Calculated properties

Within PBEsol, InBiS$_2$ (C2/m) (2 GPa) is found to have a calculated band gap of 0.00 eV.
Mo4GeSn3 (P-6m2) was studied in HISS+SOC, where its volume equals 17.8 Å³ per atom.
Within LAK, Ta$_2$Al$_5$Co (Cmmm) (remark: not the ground state; doubtful: it includes the strain energy of another functional's geometry) is found to have a formation energy of -0.25 eV per atom.
Within r2SCAN, Sr2MgAlIn2 (Cm) is found to have a formation energy of -0.43 eV per atom.
Within WC, BaMgAg (P4/nmm) is found to have a formation energy of -0.21 eV per atom.
Sr2AuGe (Amm2) was studied in PET-OMAD-S (machine-learned potential), where its shear modulus (Hill average) equals 19.39 GPa, its Young's modulus (Hill average) equals 50.05 GPa, its Poisson's ratio (Hill average) equals 0.291, its longitudinal speed of sound in a polycrystal equals 3.200 km/s, its transverse speed of sound in a polycrystal equals 1.738 km/s and its elastic Debye temperature equals 188.4 K.
Within PBEsol, TaVMoIr (F$\bar{4}$3m) is found to have a phonon-limited resistivity at 300 K of 47.9 μΩ cm.
Within MACE-MPA-0 (machine-learned potential), Lu2Pt2Ga (C2/m) is found to have a highest zone-centre vibration of the computed cell of 222.7 cm⁻¹.
PdNb$_2$S$_4$Se$_2$ (C2/m) ([010] axis strained uniaxially by +0.5%) was studied in rVV10, where its lowest optical phonon at the zone centre (negative if imaginary) equals 72.87 cm⁻¹.
Y2BiTe (R-3m) was studied in SevenNet-l3i5 (machine-learned potential), where its volume equals 30.9 Å³ per atom.
Within HSE06+BSE, GaAlO3 (R3m) is found to have a refractive index at 589 nm with excitons of 1.959.
Within DD-r²SCANH, indium(III) arsenate (I4$_1$/a) is found to have a calculated smallest direct gap of 4.676 eV.
Within PBEsol, NaInTe$_2$ (C2) is found to have a hole mass (harmonic mean over directions) of 0.288 m_e, a shear modulus (Hill average) of 11.06 GPa, a Young's modulus (Hill average) of 28.90 GPa, a Poisson's ratio (Hill average) of 0.306 and a longitudinal speed of sound in a polycrystal of 2.795 km/s.
Ba$_2$SeH$_2$ (I4/mmm) was studied in r2SCAN, where its volume equals 24.3 Å³ per atom.
NaIn2I3 (Immm) was studied in PBEsol, where its static dielectric constant equals 17.3.
Within GW (G₀W₀@HSE06), InSb$_3$STe$_2$Se$_3$ (Cm) is found to have a calculated band gap of 0.68 eV.
Within HSE12, BaSrI$_4$ (R$\bar{3}$m) is found to have a calculated band gap of 4.54 eV.
Within PBEsol+DMFT, Au3Rh (Pm-3m) is found to have a largest lasting moment of a d shell in the paramagnet of 0.235 μB, a largest instantaneous moment of a d shell of 1.197 μB and a mass enhancement of the quasiparticles of 1.273.
B-vanadium(V) oxide (C2/c) was studied in r2SCAN (remark: without LO-TO splitting), where its highest zone-center phonon equals 966 cm⁻¹. When V2O5 (layered V2O5 (PDF 41-1426), Pmmn) is measured, the highest zone-centre phonon is 996 cm⁻¹ (powder, operando Raman spectroscopy).
PdZn$_3$N (Pm$\bar{3}$m) was studied in SevenNet-l3i5 (machine-learned potential), where its shear modulus (Hill average) equals 35.26 GPa, its Young's modulus (Hill average) equals 98.17 GPa, its elastic constant C11 equals 215.4 GPa, its elastic constant C12 equals 120.0 GPa, its elastic constant C44 equals 28.76 GPa and its Poisson's ratio (Hill average) equals 0.392.
Within LDA, YInBr$_6$ (C2) is found to have a bulk modulus of 15 GPa.
Hg$_3$STe$_2$ (Cmc2$_1$) was studied in PET-OMAD-S (machine-learned potential), where its volume equals 31.2 Å³ per atom.
silyl bromide (Cmc2$_1$) (1 GPa) was studied in evGW@r²SCAN, where its calculated smallest direct gap equals 8.483 eV.
Within r2SCAN, magnesium germanium nitride (R$\bar{3}$m) (+1% strain along [11$\bar{2}$0], no Poisson relaxation) is found to have a calculated band gap of 2.88 eV. Experimentally, MgGeN2 (Pna21) has a band gap of 4.28 eV (film, optical transmittance).